Computed values

r2SCANh gives a substitutional Mn impurity at the Ag site (MnAg) in K₂AgAs in Cmcm (doped with 25% manganese) (remark: doubtful) a theoretical maximum bandgap in the neighbourhood of the Fermi energy of 0.764 eV.
DD-r2SCANH gives a substitutional Zr impurity at the Ga site (ZrGa) (site 1 of 2) in gamma-gallium monoselenide in R3m (sublattice concentration 1/14) (remark: doubtful: the run may have ended in a false, metastable or unconverged electronic or spin state) a theoretical maximum bandgap in the neighbourhood of the Fermi energy of 1.166 eV and a theoretical HOMO-LUMO gap of 0.000 eV. In experiments on undoped GaSe (R3m), the band gap is 2.0 eV.
GW (G0W0@r2SCAN) predicts that a substitutional Be impurity at the Mg site (BeMg) in geikielite (magnesium titanium trioxide) (sublattice concentration 1/8) has a theoretical maximum bandgap in the neighbourhood of the Fermi energy of 5.628 eV and a theoretical HOMO-LUMO gap of 5.628 eV. In experiments on undoped MgTiO3 (R-3), the band gap is 3.7 eV (298 K).
DD-RSH-CAM predicts that V substituting for Cu in 2H-YCuO2 in P63/mmc (1 in 8) (remark: doubtful) has a theoretical maximum bandgap in the neighbourhood of the Fermi energy of 1.911 eV. In the lab, undoped YCuO2 (phase not stated) shows an optical gap of 3.5 eV.
DD-RSH-CAM gives a neutral F vacancy (next to 1 Cr) in Na2NiCrF7 in Imma (44-atom cell) (remark: not the ground state) a theoretical maximum bandgap in the neighbourhood of the Fermi energy of 6.630 eV, a theoretical HOMO-LUMO gap of 6.630 eV, a net spin magnetization integrated over the cell of 21 μB and a highest spin moment of any atom of 3.313 μB.
rev-vdW-DF2 gives a substitutional F impurity at the O site (FO) (next to 1 As) in CsCdAs₃O₆ in R3 (doped with 8.33% fluorine) a theoretical maximum bandgap in the neighbourhood of the Fermi energy of 1.754 eV and a theoretical HOMO-LUMO gap of 0.000 eV.
SG4 predicts that Rb2CdSnTe4 in I-42m has a theoretical maximum bandgap in the neighbourhood of the Fermi energy of 0.867 eV and a theoretical HOMO-LUMO gap of 0.867 eV.
LDA predicts that a neutral Zr vacancy in CaHe2ZrF6 in Fm-3m (40-atom cell) (remark: doubtful: the cell's symmetry or starting geometry may have kept it from a lower structure) has a theoretical maximum bandgap in the neighbourhood of the Fermi energy of 5.894 eV and a theoretical HOMO-LUMO gap of 0.000 eV.
HSE06 gives a substitutional Zn impurity at the Cr site (ZnCr) in MgCr₂Te₄ in I4₁/amd (sublattice concentration 1/8) a theoretical maximum bandgap in the neighbourhood of the Fermi energy of 0.482 eV, a theoretical HOMO-LUMO gap of 0.000 eV, a net spin magnetization integrated over the cell of 20 μB and a highest spin moment of any atom of 3.325 μB.
B3PW91 predicts that a substitutional Rh impurity at the Si site (RhSi) in Si₂CN₄ in Aea2 (doped with 6.25% rhodium) has a theoretical maximum bandgap in the neighbourhood of the Fermi energy of 1.921 eV, a theoretical HOMO-LUMO gap of 1.921 eV, a net spin magnetization integrated over the cell of 1 μB and a highest spin moment of any atom of 0.464 μB.
HSE06 gives a neutral missing Mg atom (VMg) in Mg₂Cd₄S₃Se₃ in P2/m (supercell of 24 atoms) a theoretical maximum bandgap in the neighbourhood of the Fermi energy of 0.722 eV and a theoretical HOMO-LUMO gap of 0.000 eV.
HISS predicts that Pb substituting for Ge (6-fold site) in BaGe7P12 in R-3 (14.3% Pb) has a theoretical maximum bandgap in the neighbourhood of the Fermi energy of 1.446 eV and a theoretical HOMO-LUMO gap of 1.446 eV. Experimentally, undoped BaGe7P12 (R-3) has a band gap of 1.6 eV (powder, diffuse reflectance).
DD-PBE0 predicts that a substitutional Ir impurity at the Zn site (IrZn) in zinc aluminate spinel in Fd-3m (sublattice concentration 1/8) has a theoretical maximum bandgap in the neighbourhood of the Fermi energy of 4.995 eV, a theoretical HOMO-LUMO gap of 4.995 eV, a net spin magnetization integrated over the cell of 3 μB and a highest spin moment of any atom of 2.287 μB.
r2SCAN+D3(BJ)-ATM predicts that diyttrium trisulfide in Pnma has a theoretical maximum bandgap in the neighbourhood of the Fermi energy of 0.949 eV and a theoretical HOMO-LUMO gap of 0.949 eV. Measurements on Y2S3 (monoclinic, P21/m) find a band gap of 2.58 eV.
DD-r2SCANH gives Ba₂CaSnTe₄ in P2/m a theoretical maximum bandgap in the neighbourhood of the Fermi energy of 2.377 eV and a theoretical HOMO-LUMO gap of 2.377 eV.
HSE06 gives a neutral As-on-Sb antisite in Ga4PAs2Sb in P-42m (32-atom cell) a theoretical maximum bandgap in the neighbourhood of the Fermi energy of 0.961 eV and a theoretical HOMO-LUMO gap of 0.961 eV.
r2SCAN gives a neutral missing S atom (VS) in Cu₂HfSSe₂ in P-1 (supercell of 24 atoms) a theoretical maximum bandgap in the neighbourhood of the Fermi energy of 0.652 eV and a theoretical HOMO-LUMO gap of 0.652 eV.
r2SCAN gives MoSeTe in P6₃mc a theoretical maximum bandgap in the neighbourhood of the Fermi energy of 0.814 eV and a theoretical HOMO-LUMO gap of 0.814 eV.
GW (G0W0@PBE) gives chalcopyrite CGSe a theoretical maximum bandgap in the neighbourhood of the Fermi energy of 0.686 eV and a theoretical HOMO-LUMO gap of 0.686 eV. Measurements on CuGaSe2 (I-42d) find a band gap of 1.68 eV (chalcopyrite, 300 K).
LDA predicts that LiInPb₂O₆ in R3 has a theoretical maximum bandgap in the neighbourhood of the Fermi energy of 0.583 eV and a theoretical HOMO-LUMO gap of 0.583 eV.
r2SCAN gives CsScS2 in R3m a theoretical maximum bandgap in the neighbourhood of the Fermi energy of 2.117 eV and a theoretical HOMO-LUMO gap of 2.117 eV.
DSH gives a neutral interstitial C atom (Cᵢ) in silicon(IV) oxide in P1 (supercell of 24 atoms) (remark: doubtful) a theoretical maximum bandgap in the neighbourhood of the Fermi energy of 7.158 eV. Measurements on undoped SiO2 (amorphous, fused silica) find a band gap of 9.0 eV (298 K).
mBJ predicts that a substitutional Sr impurity at the Ba site (SrBa) in ordered BaHf₀.₅Zr₀.₅O₃ in Fm-3m (sublattice concentration 1/8) has a theoretical maximum bandgap in the neighbourhood of the Fermi energy of 4.514 eV and a theoretical HOMO-LUMO gap of 4.514 eV.
r2SCAN0+SOC predicts that a substitutional Pb impurity at the Sn site (PbSn) (site 2 of 2) in ordered Zr₀.₅Ti₀.₅SnSe₄ in P3m1 (sublattice concentration 1/6) has a theoretical maximum bandgap in the neighbourhood of the Fermi energy of 1.289 eV and a theoretical HOMO-LUMO gap of 1.289 eV.